Calculated properties

Ni3 Si4 (space group C2/m) was studied in DFT-r2SCAN (remark: metallic, and in good metals electrons carry most of the heat), where its bulk-to-shear modulus ratio equals 2.11, its P-wave velocity VP equals 7.18 km/s, its vt equals 3.87 km/s, its average sound velocity equals 4.32 km/s, its TD equals 555 K and its minimum lattice contribution to the thermal conductivity equals 1.5 W m-1 K-1.

Within DFT-r2SCAN, Zr2WGe2 (space group P4/mbm) is found to have a G of 93.7 GPa, a Young's modulus of 237 GPa, a Poisson's coefficient ν of 0.27, a density of 9.56 g/cm3, a bulk modulus −V(∂P/∂V) of 169 GPa and an A^U of 0.63.

Within DFT-HSE06, Cl4 Hg1 Nb1 (space group P4/mcc) is found to have a computed electronic band gap of 0.00 eV.

Within DFT-r2SCAN, Heusler Co2TiAl is found to have a largest magnetic moment from the spin density integrated over an atomic sphere of 1.11 μB. Experimentally, it has an ordered moment of 0.35 μB (for Co).